How well do first-principles methods describe wurtzite-stannite Cu2ZnGeS4?

Direct gap: calculated: GGA-PBEsol 0.53 eV; GGA-PBE 0.39 eV; HSEsol 1.75 eV; TASK 1.41 eV; r²SCAN 0.91 eV; r²SCANh 1.67 eV; r²SCAN+rVV10 0.90 eV; mTASK 1.60 eV; SCAN 0.89 eV; LDA 0.51 eV; HSE 1.82 eV; CAM-B3LYP 4.74 eV; WC 0.52 eV; HSE06+D3 1.99 eV | measured: 2.38 eV (smallest direct gap, 300 K, electrolyte electroreflectance)
Density: calculated: GGA-PBE 4.27 g/cm³; r²SCAN 4.41 g/cm³; HSE 4.31 g/cm³; r²SCANh 4.4 g/cm³; r²SCAN+rVV10 4.46 g/cm³; GGA-PBEsol 4.488 g/cm³; HSE06+D3 4.5 g/cm³ | measured: 4.35 g/cm³ (orthorhombic); 4.37 g/cm³ (orthorhombic); 4.34 g/cm³ (orthorhombic); 4.346 g/cm³ (wurtz-stannite, 300 K, X-ray)
Band gap: calculated: WC 0.52 eV; DD-r²SCANH with spin-orbit coupling 1.80 eV; GGA-PBE 0.39 eV; rVV10 0.54 eV; r²SCAN+rVV10 0.93 eV; HSE 1.82 eV; an optimally tuned hybrid with spin-orbit coupling 1.91 eV; DD-RSH-CAM with spin-orbit coupling 2.29 eV; r²SCAN 0.91 eV; LDA 0.51 eV; CAM-B3LYP 4.74 eV; TASK 1.40 eV; HSEsol 1.75 eV; GGA-PBEsol 0.50 eV | measured: 2.04 eV (orthorhombic)